First-principles data

formula & symmetry & functional & remark & result & measured \\
\hline
monoclinic Li$_{2}$MgSiO$_{4}$ & Pc & hybrid DFT (HSE06) & - & calculated direct band gap 7.10 eV & - \\
monoclinic Cd$_{2}$NiTeO$_{6}$ & P2$_{1}$/c & hybrid DFT (HSE06) & - & calculated direct band gap 2.89 eV; calculated band-gap energy (incl. SOC) 2.88 eV & - \\
monoclinic CuCdAlTe$_{3}$ & Cm & hybrid DFT (HSE06) & - & calculated direct band gap 1.52 eV; calculated band-gap energy (incl. SOC) 1.36 eV & - \\
Ca3MgTe4 & Cmmm & hybrid DFT (HSE06) & - & calculated direct band gap 2.45 eV & - \\
SrInAlSe4 & P4/nbm & hybrid DFT (HSE06) & - & calculated direct band gap 2.81 eV; calculated band-gap energy (incl. SOC) 2.35 eV & - \\
tetragonal FeSe & I4/mmm & r2SCAN+rVV10 & - & calculated direct band gap 0.66 eV & - \\
monoclinic Ba$_{2}$P$_{2}$S$_{6}$ & P2$_{1}$/c & hybrid DFT (HSE06) & - & calculated direct band gap 4.26 eV; calculated band-gap energy (incl. SOC) 4.26 eV & band gap 4.3 eV (powder, 295 K, UV-vis diffuse reflectance) \\
Ba3Sc2O6 & I4/mmm & hybrid DFT (HSE06) & - & calculated direct band gap 3.42 eV & - \\
cubic Ho$_{2}$MgTe$_{4}$ & Fd$\bar{3}$m & hybrid DFT (HSE06) & 4f levels left out & calculated direct band gap 1.26 eV; calculated band-gap energy (incl. SOC) 0.96 eV & - \\
monoclinic CaLa$_{2}$TiO$_{6}$ & P2$_{1}$/c & hybrid DFT (HSE06) & - & calculated direct band gap 5.09 eV; ρ$_{calc}$ 5.68 g/cm³; E$_{compound}$ − E$_{competing}$ phases 23 meV per atom & - \\
zinc-blende AlAs & F-43m & hybrid DFT (HSE06) & - & calculated direct band gap 2.85 eV; calculated band-gap energy (incl. SOC) 1.99 eV; ρ$_{calc}$ 3.69 g/cm³; E$_{compound}$ − E$_{competing}$ phases -615 meV per atom & smallest direct gap 2.95 eV (zincblende, 300 K), band gap 2.16 eV (approximate), density 3.76 g/cm³ (cubic, 300 K) \\
monoclinic Cs$_{3}$BAs$_{2}$ & C2/c & hybrid DFT (HSE06) & - & calculated direct band gap 2.33 eV; calculated band-gap energy (incl. SOC) 2.15 eV & Cs3BAs2 (monoclinic): band gap 1.8 eV (single crystal) \\